DFT-r2SCAN run on Au4In6K(20-21) surface (P-6m2, #187) finished: surface energy = 0.57 J/m²
r2SCAN+rVV10 run on Tl5Cu4Sc10S20 (P-1) finished: bulk modulus = 64 GPa
DFT-PBEsol run on Ge10In6Ni10Pb (Amm2, #38) finished: density = 8.01 g/cm³, states at Fermi level = 0.34 per eV per atom
DFT-r2SCAN run on ORe2Ti3V (Fd-3m, #227) finished: density = 10.01 g/cm³, energy above competing phases = 70 meV/atom, states at Fermi level = 0.36 per eV per atom
r2SCAN, with faces that a learned potential relaxed and DFT didn't run on TlBiMoO5 (C2/m) finished: formation energy of a 5 nm particle, from slabs that a learned potential relaxed and DFT didn't = -1.622 eV per atom
DFT-r2SCAN run on m-lanthanum vanadate finished: density = 5.05 g/cm³, energy above competing phases = 10 meV/atom, cohesive energy = 6.59 eV/atom
DFT-r2SCAN run on SrZnBeO3 (Cc) finished: net moment = 0.00 μB per atom
DFT-PBEsol run on karrooite (magnesium dititanate) (Cmcm, #63) finished: energy of formation = -3.07 eV per atom [experiment: formation enthalpy = -2509 kJ/mol, or -3.251 eV/atom (298 K, NIST-JANAF thermochemical tables)]